DFT results

Formula, Symmetry, Case, lab value, Functional, Remark, Result
cubic TaMnCo6, Fm-3m, -, -, r²SCAN, -, formation energy per atom 0.04 eV/atom
triclinic Zn4Al13O22(NO2)2F, P-1, -, -, HSE, -, calculated E_gap 3.04 eV
Y2ScN2Cl, P63/mmc, start: r²SCAN, -, G₀W₀@r2SCAN, -, excited-electron lifetime at 2 eV from one-shot GW 3.3 fs; G0W0 electron inelastic mean free path at 2 eV 1.2 nm; G0W0 electron inelastic mean free path at 5 eV 0.3 nm
monoclinic CdV4O11, C2/m, -, -, r²SCAN, -, crystallographic density D_x 4.43 g/cm³; energy relative to competing phases 23 meV/atom; atomisation energy per atom 5.54 eV/atom
K5InSe4, Pbca, -, -, HSE, -, calculated minimum direct band gap 2.83 eV
monoclinic LiVO3, Cc, -, -, r²SCAN, without LO-TO splitting, ω_max(Γ) 1008 cm^-1
BaLaAlO4, P212121, temperature: 600, -, Boltzmann equation in the hybrid HSE06, -, "κ_l,avg (HSE06, T = 600 K) 1.3 W m-1 K-1; κ_L along the lowest-κ direction at 600 K (HSE06, BTE) 1.26 W m-1 K-1; max-to-min anisotropy ratio of the phonon thermal conductivity at 600 K from HSE06 BTE calculations 1.05; average phonon linewidth-to-frequency ratio at 600 K from the Boltzmann transport equation with HSE06 6.58 %; wave-like tunneling fraction of κ_L at 600 K from the Boltzmann transport equation with HSE06 44.42 %"
L12-ordered CoPt3, -, "j: 1.2, double counting: fixed, bands: r2scan, kelvin: 600", -, r2SCAN+DMFT at 600 K with J = 1.2 eV and a fixed double counting, -, resistivity change with the assumed scattering rate scaled by 0.1 63 %
monoclinic TiTa2Nb2N6, C2/m, -, -, GGA-PBEsol, -, crystallographic density D_x 9.56 g/cm³; density of states at the Fermi level 0.20 per eV per atom
K2SnCl2F2, Pnma, -, -, DD-r2SCANH with spin-orbit coupling, -, calculated E_gap 6.76 eV
monoclinic PtZn4, Cm, (010) surface plane, -, r²SCAN, -, γ_surf 1.15 J m⁻²
rhombohedral PbSb2Te4, R-3m, "temperature: 600, bands: hse06, carriers: holes, doping: 19", -, "AMSET without the carriers' screening of phonons (r2SCAN's bands fitted to HSE06's, with spin-orbit coupling)", -, fraction of hole scattering due to polar phonons in the pure crystal at 600 K 86 %; Fröhlich scattering rate for holes in the pristine material at 600 K 75.1 per ps; AMSET-predicted Seebeck coefficient α at n_h = 10¹⁹ cm⁻³ and T = 600 K 250 μV/K
orthorhombic AsP, Pnma, -, "AsP (alloy, Cmce): band gap = 0.23 eV (FTIR absorption)", r2SCAN+D4, -, calculated E_gap 0.29 eV
orthorhombic Ba2LaGaTeSe4, Ima2, (101) surface plane, -, r²SCAN, may be polar, γ_surf 0.51 J m⁻²
tetragonal Cu2GaAlTe4, I-4, -, "Cu2GaAlTe4 (alloy, I-42d): band gap = 1.42 eV (nanostructure)", HSE, -, calculated E_gap 1.58 eV
monoclinic AlTa7O19, C2/m, -, -, HSE, -, net spin moment 0.00 Bohr magnetons per atom